Compound, Space group, Case, Theory, Remark, Result, lab value
Hf₈PtRu₃, No. 123, -, BLYP, -, density of electronic states g(E) within roughly 0.4 eV on either side of the Fermi level 0.866 states/eV per atom, -
CSi₆V₁₀, No. 162, fixed Mo₁₀Si₆C cell, SG4, -, density of electronic states g(E) within roughly 0.4 eV on either side of the Fermi level 0.849 states/eV per atom, -
BaMn₂PSb, No. 107, alternating spin-up and spin-down (110) planes, MVS, -, density of electronic states g(E) within roughly 0.4 eV on either side of the Fermi level 0.321 states/eV per atom; spin polarisation near the Fermi level -16.88 %; largest atomic spin magnetic moment 3.647 μB, -
Mg₂Pb₃S₆Sn, No. 156, -, DFT (LDA), -, density of electronic states g(E) within roughly 0.4 eV on either side of the Fermi level 0.049 states/eV per atom, -
NaO₄Ti₂, No. 227, -, PBEsol+SOC, -, density of electronic states g(E) within roughly 0.4 eV on either side of the Fermi level 0.345 states/eV per atom, -
NbSe2, P63mc, -1% uniaxial strain along [11-20], GFN1-xTB (tight binding), doubtful: it relaxed to a cell whose proportions differ from the given one's by over 8%, density of electronic states g(E) within roughly 0.4 eV on either side of the Fermi level 1.115 states/eV per atom; strain energy 0.171 meV per atom; stress along the uniaxial loading direction (positive for tension) -0.483 GPa, -
Mg₃O₄Ta, No. 65, -, DFT-PBEsol, -, density of electronic states g(E) within roughly 0.4 eV on either side of the Fermi level 0.302 states/eV per atom, -
NpCu4Al8, I4/mmm, +1.5% biaxial strain in the (001) plane, DFT-r2SCAN, -, density of electronic states g(E) within roughly 0.4 eV on either side of the Fermi level 0.421 states/eV per atom; spin polarisation near the Fermi level 41.76 %; strain energy 5.481 meV per atom; mean in-plane stress (negative in compression) 3.737 GPa, -
Hg₄Se₅Sn₄Te₃, No. 35, -, r2SCAN+rVV10, -, density of electronic states g(E) within roughly 0.4 eV on either side of the Fermi level 0.156 states/eV per atom, -
Co5CuTi6, Cmmm, on the lattice of Co5CuAl6, DFT-PBEsol, -, density of electronic states g(E) within roughly 0.4 eV on either side of the Fermi level 1.105 states/eV per atom; polycrystalline shear modulus in the Voigt-Reuss-Hill approximation 53.44 GPa; polycrystalline Young's modulus (Hill) 150.9 GPa; Voigt-Reuss-Hill Poisson ratio ν_VRH 0.412; longitudinal wave speed cL in a polycrystal 6.786 km s⁻¹; S-wave velocity of the polycrystalline material 2.625 km s⁻¹, -
Ni6InGaN, I-4m2, -, SCAN+rVV10, -, density of electronic states g(E) within roughly 0.4 eV on either side of the Fermi level 0.594 states/eV per atom, -
FeO₆Sr₂W, No. 225, alternating spin-up and spin-down (001) planes, DFT-PBEsol, -, density of electronic states g(E) within roughly 0.4 eV on either side of the Fermi level 0.506 states/eV per atom; largest atomic spin magnetic moment 1.973 μB; energy relative to the ferromagnetically initialized state 74.26 meV per Fe atom, "FeO6Sr2W (P21/c): ordered moment 3.86 μB (for Fe, 10 K, neutron powder diffraction)"
C₂NbTa, No. 6, -, DFT (LDA), -, density of electronic states g(E) within roughly 0.4 eV on either side of the Fermi level 0.345 states/eV per atom, -
Ru3Ir2PdNi6, Pmm2, on the lattice of Fe3Ir2PdNi6, DFT-HSE06, -, density of electronic states g(E) within roughly 0.4 eV on either side of the Fermi level 0.923 states/eV per atom, -
W3AgO8, C2/m, on the lattice of Cr3AgO8, DFT-PBEsol, -, density of electronic states g(E) within roughly 0.4 eV on either side of the Fermi level 0.324 states/eV per atom, -
C₃MoTaTi, No. 12, -, DFT-r2SCAN, -, density of electronic states g(E) within roughly 0.4 eV on either side of the Fermi level 0.376 states/eV per atom; ΔE vs. Imm2 order 3.729 meV per atom, -